stishovite (SiO2) [P4_2/mnm] was studied in PBEsol (remark: doubtful: it includes the strain energy of another functional's geometry), where its formation energy equals -2.72 eV/atom. As measured, it has a formation enthalpy of -874.4 kJ/mol (stishovite, 298 K).

Within MACE-MPA-0+D3(BJ) (machine-learned potential), ordered Ge0.5Si0.5C [P-6m2] (biaxially strained by +0.75% in the (0001) plane) is found to have an energy relative to the unstrained cell of 2.670 meV/atom and a mean in-plane stress, positive in tension of 3.621 GPa.

Within SCAN, ScMn6Sn4Ge2 [P6/mmm] (remark: doubtful: it includes the strain energy of another functional's geometry) is found to have a formation energy of -0.24 eV/atom.

CsCl-type CoSi [Pm-3m] (same cell size and shape as CoAl) was studied in LDA, where its calculated band gap equals 0.00 eV.

wurtzite ZnS (-1% [11-20] uniaxial strain) was studied in PBEsol (remark: without LO-TO splitting), where its highest zone-center phonon frequency equals 338 cm-1. When unstrained ZnS (F-43m) is measured, the highest zone-centre phonon is 276.9 cm⁻¹ (inelastic neutron scattering at room temperature).

GaTe [P63/mmc] (on the lattice of GaSe) was studied in LDA, where its density of states within about 0.2 eV of the Fermi level equals 0.078 states/eV per atom.

TlCu4Se3 [P4/mmm] was studied in LDA, where its density of states within about 0.2 eV of the Fermi level equals 0.311 states/eV per atom.

Within PBE, a two-dimensional (2D) nanosheet of ordered Sn0.5Ge0.5In2Te4 is found to have a density of states within about 0.2 eV of the Fermi level of 0.259 states/eV per atom.

Sn2CGe [P-4m2] was studied in PBEsol, where its volume equals 21.6 Å³/atom.

Within SevenNet-0 (machine-learned potential), CoCu [R-3m] is found to have a shear modulus (Hill average) of 50.63 GPa, a Young's modulus (Hill average) of 136.7 GPa, an energy relative to the Cmmm structure of -40.70 meV/atom, a Poisson's ratio (Hill average) of 0.350, a longitudinal speed of sound in a polycrystal of 4.967 km/s and a transverse speed of sound in a polycrystal of 2.385 km/s.

Within r2SCAN+D3(BJ), Ag2CuAl9 [P4/mmm] is found to have a density of states within about 0.4 eV of the Fermi level of 0.346 states/eV per atom.

RuCu [Pm-3m] was studied in r2SCAN, where its density of states within about 0.2 eV of the Fermi level equals 1.153 states/eV per atom and its mean Fermi velocity equals 4.061 10⁵ m/s.

Within PBEsol, TiMoN2 [Cc] (biaxially strained by +1.5% in the (100) plane) is found to have a volume of 9.8 Å³/atom.

TaMo3C4 [Cmmm] (same cell size and shape as TaNb3C4) was studied in PBE, where its density of states within about 0.2 eV of the Fermi level equals 0.605 states/eV per atom.

RhAuPb4 [I422] (+2% biaxial strain in the (001) plane) was studied in LDA, where its volume equals 23.3 Å³/atom.

LiAgC12 [P6/mmm] was studied in r2SCAN (remark: doubtful: it relaxed to a cell whose proportions differ from the given one's by over 8%), where its density of states within about 0.4 eV of the Fermi level equals 0.172 states/eV per atom.

Within HSE06@PBE, tetragonal BiOI [P4/nmm] (+1.6% biaxial strain in the (001) plane) is found to have a calculated smallest direct gap of 2.298 eV. As measured, unstrained BiOI (P4/nmm) has a smallest direct gap of 1.94 eV (298 K, optical absorption).

ZnV2O6 [C2] (biaxially strained by +2.25% in the (001) plane) was studied in r2SCAN, where its hole mass (harmonic mean over directions) equals 2.279 m_e.

Mn3RhN [Pm-3m] was studied in PBEsol (remark: doubtful), where its density equals 9.174 g/cm³, its mean distance to the nearest neighbour equals 2.008 Å, its lattice constant a equals 3.708 Å and its mean distance from the Rh site to its 12 nearest neighbours equals 2.622 Å.

GaLuO3 [Imm2] was studied in PBE (remark: doubtful), where its calculated band gap equals 2.93 eV.

Within PBE, ordered Ga0.8Al0.2As0.2P0.2Sb0.6 [Cm] (-1.5% [001] uniaxial strain) (remark: doubtful: the gap is so narrow that the bands may be inverted) is found to have a hole mass (harmonic mean over directions) of 0.069 m_e.

Hg2SSe [R-3m] was studied in r2SCAN, where its density of states within about 0.2 eV of the Fermi level equals 0.466 states/eV per atom and its mean Fermi velocity equals 5.030 10⁵ m/s.

Within PBE0@PBE, Sn3Ge5Se7Te [Pm] is found to have a calculated smallest direct gap of 1.707 eV.

c-ZrO2 (pressure: 4 GPa) was studied in rigid-ion Morse (force field) (remark: without LO-TO splitting), where its highest zone-center phonon frequency equals 728 cm-1. Experimentally, ZrO2 (monoclinic, P21/c) at ambient pressure has a highest zone-centre phonon of 757 cm⁻¹ (highest Raman-active mode, Raman spectroscopy).